Simulation summary

We ran OFR2 on C40 VSi2 and found that its spin moment of V is 0.00 μB.

When wolframite-type MnMoO4 is calculated with DFT-PBE, the spin moment of Mn is 3.78 μB.

When Cu2ZnSnSe4 (I-42m) is calculated with vdW-DF3-opt2, the energy of formation is -0.4 eV/atom. Measurements on Cu2ZnSnSe4 (I-4) find a formation enthalpy of -391.91 kJ/mol (298 K, calorimetry from elements).

We ran optB86b-vdW on beta-NiAl and found that its elastic constant C33 is 216 GPa, its elastic constant C44 is 119 GPa and its elastic constant C66 is 119 GPa. In experiments on it, the C44 is 112.1 GPa (B2).

When rutile SnO2 (P42/mnm) is calculated with revPBE, the static permittivity is 13. Measurements on it find a static permittivity of 14 (cassiterite, natural mineral, dielectric-liquid separation method).

We ran HSEsol on MgO (No. 225) and found that its volume is 9 Å³/atom. Measurements on it find a volume of 9.44 Å³/atom (diffraction).

When AgTe (Pnma) is calculated with vdW-DF-cx, the energy of formation is 0.0 eV/atom.

We ran RPBE on Pb2V2O5(SeO3)2 (No. 2) (remark: it relaxed far from the starting structure) and found that its calculated band gap is 2.4 eV. Measurements on Pb2V2O5(SeO3)2 (triclinic) find a band gap of 2.39 eV.

We ran vdW-DF2 on gamma-LiAlO2 and found that its volume is 11 Å³/atom. In experiments on LiAlO2 (P41212), the volume is 10.52 Å³/atom (diffraction).

When GdMnO3 (No. 62) is calculated with vdW-DF3-opt2, the spin moment of Gd is 6.76 μB and the spin moment of Mn is 3.22 μB.

When zinc blende AlSb is calculated with DFT-r2SCAN, the electronic permittivity is 10.2. In the lab, AlSb (F-43m) shows an electronic permittivity of 10.24 (zincblende, from refractive index).

We ran rev-vdW-DF2 on alpha-PbAlO(BO3) and found that its lattice constant a is 6.858 Å, its lattice constant b is 5.780 Å and its lattice constant c is 8.206 Å. As measured, PbAlO(BO3) (Pnma) has a = 6.921, b = 5.713, c = 8.021 Å (295 K, powder neutron diffraction, on the paper's own axes).

We ran LAK on rock salt NiO and found that its TO phonon at Γ is 366 cm⁻¹. Experimentally, NiO (Fm-3m) has a zone-centre TO phonon of 401 cm⁻¹ (298 K, infrared absorption).

When BiTeI (No. 156) is calculated with PBE+D3 (remark: of the electrons alone, at long wavelengths), the refractive index is 3.59 and the birefringence is 0.662.

When rock-salt LaSe (Fm-3m) is calculated with optB88-vdW, the energy of formation is -2.1 eV/atom. In the lab, it shows a formation enthalpy of -398.5 kJ/mol (298 K).

When gamma-TiAl (No. 123) is calculated with HSE06+D3, the lattice constant a is 2.758 Å and the lattice constant c is 4.039 Å. Experimentally, TiAl (tetragonal P4/mmm) has a = 2.826, c = 4.074 Å (phase in multiphase Dy-doped Ti-Al alloy, XRD Rietveld refinement).